First-principles data

* corundum-type In2O3 (R-3c, No. 167), (0001) facet, film thickness 9.7 Å: DFT-PBEsol calculated smallest direct gap 1.411 eV; vs experiment: bulk In2O3 (bixbyite, Ia-3): band gap 2.9 eV (direct)
* ordered Hf0.5Zr0.5O2, (001)-oriented slab, approximately 8 Å in thickness, {101}-oriented in the parent tetragonal frame, selenium in place of the outermost oxygen: HSE06@PBE calculated smallest direct gap 2.638 eV
* ordered HfSe1.5S0.5 (Cm, No. 8), nanosheet, 3L: PBE0@PBE calculated smallest direct gap 1.934 eV; vs experiment: bulk HfSe1.5S0.5 (alloy, P-3m1): band gap 1.35 eV (300 K, optical absorption edge)
* Sb2OS2 (P4/nmm, No. 129), nanosheet, 1-layer: PBE+D3(BJ) calculated smallest direct gap 0.318 eV
* Pb4S3Te (C2/m), (100) surface, 14.2 Å film: DFT-PBE calculated smallest direct gap 1.404 eV
* SnO2 (P4_2/nmc, No. 137), (100) facet, film thickness 7.2 Å: DFT-HSE06 calculated smallest direct gap 1.767 eV; vs experiment: SnO2 (P42/mnm): band gap 3.6 eV (n-type)
* CdSiBi2 (I-42d, No. 122), (110) facet, film thickness 11.5 Å: DFT-PBE calculated smallest direct gap 0.369 eV
* ZnSiN2 (R3m, No. 160), (11-20) facet, film thickness 6.1 Å: HSE06@PBE calculated smallest direct gap 2.742 eV
* WSSe (P-3m1, No. 164), nanosheet, 1-layer: DFT-r2SCAN calculated smallest direct gap 1.935 eV; vs experiment: WSSe (alloy, P63/mmc): optical gap 1.77 eV (1 layer, micro-photoluminescence peak)
* TlVO3 (Pbcm), (010) surface, 21.9 Å film: HSEsol calculated smallest direct gap 3.838 eV
* ordered Ge0.5Si0.5O2 (P-42_1m, No. 113), (100) facet, film thickness 6.5 Å: DFT-PBE calculated smallest direct gap 2.851 eV
* ZnSnSe2 (R3m, No. 160), nanosheet, 2L: HSE03 calculated smallest direct gap 1.127 eV
* ZrSiO4, (001) film, about 13 Å thick: HSE06@PBE calculated smallest direct gap 6.344 eV
* NbBiO4 (P2/c, No. 13), (010) facet, film thickness 11.5 Å: HSE06@PBE calculated smallest direct gap 4.124 eV; vs experiment: bulk NbBiO4 (P-1): band gap 3.36 eV (powder, diffuse reflectance)
* Pb3SnO4 (I4mm, No. 107), nanosheet, 1-layer: r2SCAN+rVV10 calculated smallest direct gap 2.857 eV
* ordered Hg0.5Mg0.5Se0.5Te0.5 (R3m, No. 160): DFT-PBEsol (remark: doubtful: the gap is so narrow that the bands may be crossed or inverted) calculated smallest direct gap 0.103 eV